DFT results

DFT (PBEsol) run on HfZr5CN5 (Cm, monoclinic) finished: atomic volume = 11.9 Å^3/atom
DFT (r2SCAN) run on rock-salt ZnO (Fm-3m) finished: calculated largest gap near EF = 1.568 eV, calculated energy gap between occupied and unoccupied states = 1.568 eV [measured: ZnO (hexagonal, P63mc): band gap 3.3 eV]
MACE-MPA-0+D3(BJ) (machine-learned potential) run on Si3GeC4 (P-43m) finished: bulk modulus B0 = 211 GPa
vdW-DF run on Pd7Ga3 (C2/m, monoclinic), (010) face, t_film = 4.1 Å (remark: doubtful: it includes the strain energy of another functional's geometry) finished: surface energy = 1.22 J/m^2
DFT (PBE) run on RbK3Se2Br12 (P-4m2, tetragonal) finished: formation energy from the elements = -1.00 eV/atom
PET-MAD-S 1.6 (machine-learned potential) run on ZrTiN2 (R-3m, rhombohedral), (11-20) face, t_film = 7.8 Å finished: surface energy = 2.89 J/m^2
DFT (PBEsol) run on Y3Ga2InN6 (Cm) finished: hole effective mass (harmonic mean over directions) = 0.683 mₑ
PET-OMAD-S (machine-learned potential) run on white tin (tin), (110) face, t_film = 6.3 Å finished: surface energy = 0.64 J/m^2 [measured: Sn (I41/amd): mean surface energy 0.685 J/m² (solid-vapour, at the melting point)]
DFT (LDA) run on cobalt dichloride (P-3m1, trigonal), sheet, 3-layer-thick film finished: calculated bandgap = 0.00 eV [measured: CoCl2 (R-3m): band gap 3.9 eV (film, 1 layer, scanning tunnelling spectroscopy at low temperature)]
hybrid DFT (HSE06) run on vanadium(III) bromide (R-3, rhombohedral) finished: net magnetization = 0.50 μ_B/atom
DFT (r2SCAN) run on titanium mononitride (I4/mmm, tetragonal), neutral vacancy on the Ti sublattice (VTi), +3% biaxial strain in the (001) plane, 32-atom supercell finished: density of states within about 0.4 eV of the Fermi energy = 0.437 states/eV per atom
BLYP run on Ti4C3N (R-3m), neutral N-on-C antisite (site 1 of 2), 32-atom cell, from the pure elements (remark: doubtful: it includes the strain energy of another functional's geometry) finished: ΔEf = -2.00 eV
DFT (PBEsol) run on Ge3Si3N8 (Pm, monoclinic), C replacing N (CN) (site 1 of 8), with 12.5% carbon (remark: doubtful) finished: total magnetization of the cell = 0.111 μB, maximum site-projected spin moment = 0.028 μB
LDA+U run on chalcostibite copper antimony disulfide, (100) face, t_film = 15.0 Å (remark: doubtful: it includes the strain energy of another functional's geometry) finished: surface energy = 0.58 J/m^2
HSE03 run on chromium thiophosphate (C2/m, monoclinic), sheet, 2-layer-thick film finished: IP = 6.48 eV
DFT (r2SCAN) run on zirconium silicon selenide (P4/nmm, tetragonal), (001) face, t_film = 16.7 Å (remark: doubtful: it includes the strain energy of another functional's geometry) finished: surface energy = 0.10 J/m^2
DFT (LDA) run on marcasite FeS2 (Pnnm) finished: calculated Eg (direct) = 1.049 eV
DFT (PBE) run on AuCuSn8 (C222, orthorhombic), (010) face, t_film = 11.7 Å finished: E_vac − EF = 4.01 eV
DFT (PBE) run on RuPtAuCu (Pmm2, orthorhombic), (110) face, t_film = 9.0 Å finished: net magnetization = 0.09 μ_B/atom
DFT (PBEsol) run on PtNi3Ge2Si2 (P4mm, tetragonal), Al replacing Si (AlSi) (10-fold site), biaxial ε∥ = -1% on (001), 25% Al finished: density of states within about 0.4 eV of the Fermi energy = 0.268 states/eV per atom
r2SCAN+D3(BJ) run on perovskite potassium trifluorozincate (Pm-3m, cubic) finished: ⟨ε∞⟩ = 2.275, static refractive index n(0) averaged over directions = 1.508, birefringence Δn (ne − no) = 0.000 [measured: electronic permittivity 2.17 (single crystal, infrared reflectivity at room temperature), refractive index 1.53 (at 589 nm)]
PET-MAD-S 1.6+D3(BJ) (machine-learned potential) run on Ga3As2Sb (P3m1), (11-20) surface, 8.4 Å film finished: surface energy = 0.73 J/m^2
DFT (PBEsol) run on rutile-type ruthenium oxide, neutral H interstitial defect (H_i), 24-atom supercell, O-rich conditions finished: ΔEf = -0.22 eV
PET-OMat-S (machine-learned potential) run on Pt3In5Ga (I-4m2, tetragonal) finished: atomic volume = 21.9 Å^3/atom